DFT results

r2SCAN+D4 predicts that alpha-potassium bifluoride (I4/mcm, No. 140) has a volume of 13 Å³ per atom. Measurements on it find a volume of 13.68 Å³/atom (diffraction).
MS2 predicts that Pb2NbO2(SeO3)2Cl (P21) has a volume of 17 Å³ per atom. Measurements on it find a volume of 16.40 Å³/atom (293 K, diffraction).
PBEsol predicts that strontium lithium nitridoaluminate (P-1, No. 2) has a formation energy of -1.2 eV per atom.
optB86b-vdW predicts that rhombohedral zinc germanate has a lattice constant a of 14.322 Å and a lattice constant c of 9.575 Å. In the lab, it shows a = 14.22, c = 9.48 Å.
vdW-DF-cx gives LuCo3 (R-3m, No. 166) a formation energy of -0.2 eV per atom.
CAM-B3LYP gives BaCuTeF (P4/nmm, No. 129) (geometry: r2SCAN) a calculated band gap of 4.5 eV. Measurements on it find a band gap of 2.3 eV (298 K, bulk sample).
r2SCAN gives HfPtSn (F-43m, No. 216) a volume of 21 Å³ per atom. Experimentally, it has a volume of 20.94 Å³/atom (diffraction).
HSE06 gives CsBa2SnS4Cl (P21/c, No. 14) (using the r2SCAN-rVV10 relaxed structure) a calculated band gap of 3.8 eV. Experimentally, CsBa2SnS4Cl (α, monoclinic) has a band gap of 2.6 eV.
PBE predicts that La4FeSb2Se10 (Pbcm, No. 57) has a spin moment of Fe of 3.05 μB.
r2SCAN0 predicts that niobium pentafluoride (C2/m, No. 12) has a calculated band gap of 8.4 eV.
PBE0 predicts that hexagonal lanthanum bromide (P63/m, No. 176) has a calculated least direct gap of 5.38 eV. In experiments on it, the band gap is 5.9 eV.
r2SCAN gives TlTaS3 (Pnma, No. 62) a cohesive energy of 4.72 eV per atom.